Co2 Cu2 Pt3 [R3m, no. 160] by rMS-RPBEl -> net moment 0.6 μB per atom
Cr1 Fe1 Ru2 Ta2 [C2/m, no. 12], +3% [100] uniaxial strain by r²SCAN (remark: doubtful) -> lattice constant a 8.677 Å, lattice constant b 5.140 Å, lattice constant c 4.839 Å, density 12.62 g/cm³, mean distance to the nearest neighbour 2.586 Å, shortest distance from Ta to its first shell of neighbours 2.850 Å
Ge1 O1 [Pmma, no. 51] by r²SCAN+rVV10 -> density of states within about 0.2 eV of the Fermi level 0.027 states/eV per atom
purple plague (AuAl2) [Fm-3m], +1% biaxial strain in the (111) plane by HSEsol -> calculated band gap 0.0 eV [experiment: unstrained AuAl2 (Fm-3m): band gap = 0 eV (a metal, no gap)]
Ag1 Au1 Bi2 Sr2 [P$\bar{4}$m2, no. 115] by GGA-PBEsol -> volume 29 Å³ per atom
Lu1 O3 Sb1 [R3m, no. 160] by r²SCAN (remark: doubtful) -> hole mass (harmonic mean over directions) 1.878 m_e
Ir3 Si2 [P$\bar{3}$m1, no. 164], (0001) in-plane biaxial strain of -1% by r²SCAN+rVV10 -> density of states within about 0.2 eV of the Fermi level 0.194 states/eV per atom
Ca7 In3 O2 [Cmmm, no. 65] by MACE-MPA-0 (machine-learned potential) -> volume 24 Å³ per atom
C1 Se2 [R$\bar{3}$c, no. 167], at a pressure of 1 GPa by PBEsol+D4 -> calculated smallest direct gap 1.552 eV
TaIr2 [Cmcm] by PET-OMat-S (machine-learned potential) -> lowest optical phonon at the zone centre (negative if imaginary) 64.85 cm⁻¹
ordered InBr$_{0.8}$I$_{0.2}$ [C2/m, no. 12], under +2.4% shear between [001] and [010] by r²SCAN -> calculated smallest direct gap 1.460 eV
C$_8$H$_9$NOS [P$\bar{1}$, no. 2], at a pressure of 4.5 GPa by MACE-MPA-0+D3(BJ) (machine-learned potential) -> volume 9 Å³ per atom [experiment: C8H9NOS (P-1) at ambient pressure: volume = 10.35 Å³/atom (223 K, diffraction)]
RaSrSTe [Cm] by r²SCAN -> hole mass (harmonic mean over directions) 0.520 m_e, energy relative to the R3m order 19.59 meV/atom
ZrTi2Pd5 [I4/mmm] by r²SCAN+D3(BJ) -> volume 16 Å³ per atom
Zr2TiS3Se3 [R3], -0.5% uniaxial strain along [11-20] by r²SCAN0 -> calculated band gap 1.8 eV
C1 Hf1 Mn1 [P$\bar{6}$2m, no. 189], -2.4% biaxial (0001) strain at constant perpendicular cell length by GGA-PBEsol -> density of states within about 0.2 eV of the Fermi level 0.582 states/eV per atom, energy relative to the unstrained cell 28.72 meV/atom, mean in-plane stress, positive in tension -18.29 GPa
Ga2Al4P5As [Cm] by GFN1-xTB (tight binding) -> volume 22 Å³ per atom
NaCl-type NpP by HSE -> net moment 1.8 μB per atom
Ca2 Mn1 Se3 [Cmcm, no. 63], spins antiparallel between neighbouring (001) planes by evGW@r²SCAN -> calculated band gap 3.9 eV
Ag1 Ni3 Sb1 Sn2 [Cm, no. 8], (100) in-plane biaxial strain of -1.5% by MACE-MPA-0 (machine-learned potential) -> volume 18 Å³ per atom
Ge6 Ta1 Zr2 [C222, no. 21] by r²SCAN+SOC -> density of states within about 0.2 eV of the Fermi level 0.287 states/eV per atom
Cl6 Cu1 Ni1 Rb2 [P$\bar{3}$m1, no. 164], +2% biaxial (0001) strain at constant perpendicular cell length by GGA-PBEsol -> net moment 0.2 μB per atom
Ge2 Pb3 Sn1 [I$\bar{4}$m2, no. 119] by GGA-PBEsol -> bulk modulus 40 GPa
Al1 Cl6 Cs2 Tl1 [Fm$\bar{3}$m, no. 225] by HSE -> calculated smallest direct gap 5.246 eV, shear modulus (Hill average) 7.67 GPa, Young's modulus (Hill average) 20.38 GPa, elastic constant C11 40.63 GPa, elastic constant C12 9.40 GPa, elastic constant C44 4.56 GPa